{"compound": "BaSrNb2O6", "space_group": "Fm-3m", "method": "DFT-LDA", "bulk modulus [GPa]": 203}
{"compound": "InGaAsSb", "space_group": "R3m", "system": "+3% equibiaxial strain in (10-10), other strain components zero", "method": "GGA-PBEsol", "average nearest-neighbor distance [Å]": 2.652, "shortest Ga nearest-neighbour distance [Å]": 2.603, "largest Ga–ligand distance in the first coordination shell [Å]": 2.714}
{"compound": "Ta2NbSbO10", "space_group": "Pm", "method": "PET-OMAD-S (machine-learned potential)", "V/N [A^3/atom]": 13.8}
{"compound": "YSc5N6", "space_group": "P-3m1", "method": "PET-OMAD-S (machine-learned potential)", "V/N [A^3/atom]": 11.6}
{"compound": "GeSi5", "space_group": "Pm", "system": "+3.6% shear deformation between [010] and [001]", "method": "GGA-PBEsol", "remark": "doubtful: the gap is so narrow that the bands may be crossed or inverted", "calculated direct band gap [eV]": 0.404}
{"compound": "Ag4PdNiSn2", "space_group": "Pm", "method": "PBE+rVV10L", "density of electronic states g(E) within roughly 0.2 eV on either side of the Fermi level [states/eV per atom]": 0.407}
{"compound": "cubic perovskite NiAgF3", "method": "GGA-PBEsol", "remark": "doubtful", "density of electronic states g(E) within roughly 0.2 eV on either side of the Fermi level [states/eV per atom]": 0.364, "Voigt–Reuss–Hill shear modulus [GPa]": 26.40, "Young's modulus (Voigt–Reuss–Hill average) [GPa]": 73.32, "elastic tensor component C11 [GPa]": 169.8, "elastic tensor component C12 [GPa]": 79.54, "elastic tensor component C44 [GPa]": 18.15}
{"compound": "Cs3Cr5O9", "space_group": "P31m", "method": "PBE+U", "largest single-site spin moment (m_max) [μB]": 3.110}
{"compound": "BaZn2F6", "space_group": "P-3m1", "method": "PET-MAD-S 1.6+D3(BJ) (machine-learned potential)", "min. optical phonon freq. at Γ (imag. as negative) [cm-1]": -141.0}
{"compound": "SiO2", "space_group": "Imma", "system": "+1.6% biaxial strain in the (100) plane, other dimensions held", "method": "GGA-PBE", "remark": "without LO-TO splitting", "highest-frequency Γ mode without LO–TO splitting [cm-1]": 1157, "experiment": "unstrained SiO2 (rutile (stishovite), P42/mnm): highest zone-centre phonon = 967 cm⁻¹ (Raman scattering)"}
{"compound": "PdNiGeSi", "space_group": "Pmc21", "system": "+1% biaxial strain in the (001) plane", "method": "PET-MAD-S 1.6 (machine-learned potential)", "energy relative to the unstrained structure [meV atom⁻¹]": 1.500, "mean in-plane stress σ∥ (positive = tensile) [GPa]": 1.688}
{"compound": "ScGa2N3", "space_group": "P3m1", "method": "DFT-LDA", "Voigt–Reuss–Hill shear modulus [GPa]": 73.53, "Young's modulus (Voigt–Reuss–Hill average) [GPa]": 194.2, "elastic tensor component C11 [GPa]": 302.1, "elastic tensor component C12 [GPa]": 123.1, "elastic tensor component C13 [GPa]": 116.3}
{"compound": "ZrGeO4", "space_group": "Pmn2_1", "method": "GGA-PBE", "V/N [A^3/atom]": 11.4, "experiment": "ZrGeO4 (I41/a): volume = 10.41 Å³/atom (diffraction)"}
{"compound": "VWS3Se", "space_group": "P3m1", "system": "in the TaWS3Se lattice", "method": "PBE+D3(BJ)", "magnetic moment [μ_B/atom]": 0.13}
{"compound": "defect chalcopyrite ZnGa2S4", "space_group": "I-4", "system": "+2% biaxial strain in the (001) plane, other dimensions held", "method": "SCAN", "CBM effective mass [mₑ]": 0.24}
{"compound": "rock-salt ScS", "space_group": "Fm-3m", "system": "+1.5% biaxial strain in the (111) plane", "method": "GGA-PBEsol", "density of electronic states g(E) within roughly 0.2 eV on either side of the Fermi level [states/eV per atom]": 0.510, "average band velocity magnitude at EF [10⁵ m/s]": 7.385, "energy relative to the unstrained structure [meV atom⁻¹]": 3.177, "mean in-plane stress σ∥ (positive = tensile) [GPa]": 2.163}
{"compound": "Ag2VO3F", "space_group": "C2/c", "method": "PBE+U", "calculated k-mesh bandgap (can be wider than the actual bandgap, values under 0.1 eV given as 0) [eV]": 1.62}
{"compound": "half-Heusler ScAuSn", "method": "HSE", "calculated VBM–CBM gap [eV]": 0.29}
{"compound": "Zn2STe", "space_group": "R3m", "system": "+1.6% equibiaxial strain in (0001)", "method": "PET-OMAD-S (machine-learned potential)", "energy relative to the unstrained structure [meV atom⁻¹]": 4.255, "mean in-plane stress σ∥ (positive = tensile) [GPa]": 1.822}
{"compound": "Co2RhNiP2", "space_group": "P-62m", "system": "+2% uniaxial strain along [0001], other dimensions held", "method": "r²SCAN", "largest single-site spin moment (m_max) [μB]": 0.988}
{"compound": "Au2In2SnSb", "space_group": "P-4m2", "method": "MACE-MPA-0 (machine-learned potential)", "ΔHf [eV per atom]": -0.16}
{"compound": "face-centered cubic Pd", "method": "r²SCAN", "density of electronic states g(E) within roughly 0.2 eV on either side of the Fermi level [states/eV per atom]": 2.080, "average band velocity magnitude at EF [10⁵ m/s]": 2.858, "Voigt–Reuss–Hill shear modulus [GPa]": 41.65, "Young's modulus (Voigt–Reuss–Hill average) [GPa]": 116.2, "elastic tensor component C11 [GPa]": 213.3, "elastic tensor component C12 [GPa]": 169.6, "experiment": "shear modulus = 43 GPa (polycrystal, coarse-grained, fully dense), Young's modulus = 121 GPa (fcc, 293 K, dynamic), C11 = 226.1 GPa (single crystal, 300 K), C12 = 176 GPa (single crystal, 300 K)"}
{"compound": "LiCa2Al", "space_group": "Fm-3m", "method": "MACE-MPA-0 (machine-learned potential)", "V/N [A^3/atom]": 27.4}
{"compound": "Ru2Pd2GeSi3", "space_group": "Pm", "method": "PET-OMat-S (machine-learned potential)", "V/N [A^3/atom]": 14.7}